With r2SCANh, we obtain for PoO2 [Pbcn] (no spin) a volume per atom of 16 Å^3/atom. In the lab, PoO2 (Fm-3m) shows a volume of 14.93 Å³/atom (diffraction).
With HSE06 hybrid DFT, we obtain for rhombohedral AcRa$_{2}$SbO$_{6}$ [R$\bar{3}$] a theoretical minimum direct band gap of 5.26 eV, a crystal density of 8.68 g/cm^3 and an E$_{compound}$ − E$_{competing}$ phases of -55 meV atom⁻¹.
With r2SCAN meta-GGA, we obtain for orthorhombic NpLiCsSe$_{2}$S [Cmcm] a modulus of elasticity in shear of 18.7 GPa and a tensile modulus of 46 GPa.
Calculations on rhombohedral strontium lutetium tantalum oxide (Sr$_{2}$LuTaO$_{6}$) [R$\bar{3}$] with G0W0 with spin-orbit coupling yield a theoretical energy gap of 5.5 eV.
Calculations on tetragonal lithium strontium titanium oxide (Li$_{2}$SrTiO$_{4}$) [I$\bar{4}$2m] with an optimally tuned hybrid (PBE-based, with a spin-orbit correction) yield a theoretical optimally tuned hybrid-functional separation between the lowest direct gap and the fundamental gap of 0.04 eV.
With r2SCAN+rVV10, we obtain for monoclinic cesium sodium gold sulfide (Cs$_{3}$Na$_{2}$Au$_{3}$S$_{4}$) [P2/m] a magnetic moment per atom of 0.0 μ_B/atom.
Calculations on Na2NiIO6 [C2] with r2SCAN+U (remark: the magnetic order is undecided) yield a maximum atomic magnetic moment μ$_{max}$ of 1.04 μB, a saturation magnetisation μ_0M_s of 0.10 T and an energetic preference for ferromagnetism over the lowest-lying alternative ordering of 0.0 meV per magnetic atom.
Calculations on Sr4GeO6 [R-3c] with HSE06 hybrid DFT yield a theoretical energy gap of 4.5 eV.
Calculations on trigonal MgCaP$_{2}$S$_{6}$ [P312] with DFT (PBE) yield a magnetic moment per atom of 0.0 μ_B/atom.
Calculations on hexagonal CdTe with r2SCAN+rVV10 yield a crystal density of 5.75 g/cm^3, an E$_{compound}$ − E$_{competing}$ phases of -285 meV atom⁻¹ and a cohesive energy of 2.43 eV/atom. In experiments on it, the density is 5.9 g/cm³ (wurtzite, 300 K). In experiments on CdTe (ZnS type, F-43m), the cohesive energy is 99 kcal/mol (atomization enthalpy at 298 K, thermochemical cycle).
Calculations on MoCrCo2B6 [Amm2] with DFT (PBE) yield a modulus of elasticity in shear of 176 GPa and a tensile modulus of 439 GPa.
Calculations on Ta2HgAs [P4/nmm] with r2SCAN+rVV10 yield a heat of formation of -0.3 eV/atom.